PdIn (Fm-3m, No. 225)
functional: DFT (r2SCAN)
cell volume per atom: 20.0 Å3/atom

CsLaS2 (R-3m, No. 166)
functional: HSEsol
cell volume per atom: 31.6 Å3/atom

YWO3N (Cc, No. 9)
functional: r2SCAN+rVV10
cell volume per atom: 12.4 Å3/atom

Sr4Ti3O10 (I4/mmm, No. 139)
functional: r2SCAN+rVV10
formation energy from the elements: -3.48 eV atom⁻¹

copper monobromide (CuBr) (R3m, No. 160)
functional: rev-vdW-DF2
cell volume per atom: 22.3 Å3/atom
experimental value: CuBr (F-43m): volume 23.09 Å³/atom (diffraction)

Mn5N3 (I4/mmm, No. 139)
functional: DFT (r2SCAN)
cell volume per atom: 10.7 Å3/atom

LiMnWCl6 (C2, No. 5)
functional: r2SCAN+U
theoretical Eg: 4.10 eV

NaMnB2O5 (P-1, No. 2)
functional: r2SCAN+U
cell volume per atom: 11.3 Å3/atom

LiRuSe2 (Cm)
functional: DFT (r2SCAN)
net magnetization: 0.00 μB/atom

HfVCrAl (F-43m, No. 216)
functional: r2SCAN+rVV10
cell volume per atom: 16.3 Å3/atom

MnCuAu (Pnma, No. 62)
functional: DFT (r2SCAN)
largest atomic magnetic moment: 3.99 μ_B
net magnetization: 1.08 T
absolute value of the spin polarization at EF: 7 %
ferromagnetic stabilization energy relative to the lowest competing magnetic order: 28 meV per magnetic atom

NaNiO2 (P2/c)
functional: DFT (r2SCAN)
mass per unit volume: 4.84 g/cm³
ΔE vs. competing phases: 12 meV atom⁻¹
cohesion energy: 4.24 eV atom⁻¹
experimental value: NaNiO2 (monoclinic low-temperature form, C2/m): density 4.72 g/cm³

Nb3VO6 (R-3, No. 148)
functional: DFT (PBE)
cell volume per atom: 13.0 Å3/atom

Ca3SbP (Pm-3m, No. 221)
functional: r2SCAN+rVV10
net magnetization: 0.00 μB/atom

cubic antiperovskite Mg3SbN
functional: DFT (r2SCAN)
formation energy from the elements: -0.76 eV atom⁻¹

Cs2TiS4 (C222_1, No. 20)
functional: r2SCAN+rVV10
net magnetization: 0.00 μB/atom

Li3InP2 (I-42d)
functional: hybrid DFT (HSE06)
theoretical smallest direct gap: 2.06 eV
experimental value: Li3InP2 (I41/acd): band gap 1.99 eV (powder, UV-Vis reflectance)

Ti2TaC2 (P63/mmc)
functional: DFT (r2SCAN)
formation energy from the elements: -0.78 eV atom⁻¹

Zr6GeSb2 (P-62m, No. 189)
functional: DFT (PBE)
formation energy from the elements: -0.71 eV atom⁻¹

chromium orthoborate (CrBO3) (R-3c, No. 167)
functional: hybrid DFT (HSE06)
largest atomic magnetic moment: 2.49 μ_B
net magnetization: 0.00 T
ferromagnetic stabilization energy relative to the lowest competing magnetic order: -2 meV per magnetic atom

CoRh2Pt2 (I4/mmm, No. 139)
functional: DFT (r2SCAN)
remark: the magnetic order is undecided
net magnetization: 0.00 μB/atom

LaAuPb (F-43m)
functional: DFT (PBE)
cell volume per atom: 29.7 Å3/atom

AcAuSn (F-43m, No. 216)
functional: hybrid DFT (HSE06)
theoretical Eg: 0.00 eV

bromine trichloride (BrCl3) (C2/m, No. 12)
functional: r2SCAN+rVV10
formation energy from the elements: -0.07 eV atom⁻¹

CsAuBiAs (Cmc2_1, No. 36)
functional: r2SCAN+rVV10
net magnetization: 0.00 μB/atom

RbCrH2S (Cmcm, No. 63)
functional: DFT (r2SCAN)
largest atomic magnetic moment: 2.09 μ_B
net magnetization: 0.00 T
ferromagnetic stabilization energy relative to the lowest competing magnetic order: -199.1 meV per magnetic atom

SrPrVO4 (I4mm, No. 107)
functional: r2SCAN+U
mass per unit volume: 6.08 g/cm³
ΔE vs. competing phases: -14 meV atom⁻¹

TaCo3 (R-3m, No. 166)
functional: DFT (r2SCAN)
mass per unit volume: 12.54 g/cm³
ΔE vs. competing phases: 21 meV atom⁻¹
cohesion energy: 5.62 eV atom⁻¹
electronic density of states at the Fermi level N(EF): 0.75 per eV per atom
experimental value: TaCo3 (α, Cu3Au type, Pm-3m): density 12.25 g/cm³ (X-ray density, metastable phase, X-ray diffraction)

GdNiSi2 (Cmcm)
functional: r2SCAN+rVV10
net magnetization: 0.00 μB/atom

NiPdGe (P4/nmm, No. 129)
functional: DFT (r2SCAN)
formation energy from the elements: -0.44 eV atom⁻¹

Na4Fe2OsAs4 (I-42m)
functional: r2SCAN+rVV10
mass per unit volume: 5.27 g/cm³
cohesion energy: 3.52 eV atom⁻¹
electronic density of states at the Fermi level N(EF): 0.38 per eV per atom

ScMg5Pt6Sn3 (P31m, No. 157)
functional: DFT (PBE)
mass per unit volume: 9.62 g/cm³
ΔE vs. competing phases: -13 meV atom⁻¹
cohesion energy: 4.40 eV atom⁻¹
electronic density of states at the Fermi level N(EF): 0.43 per eV per atom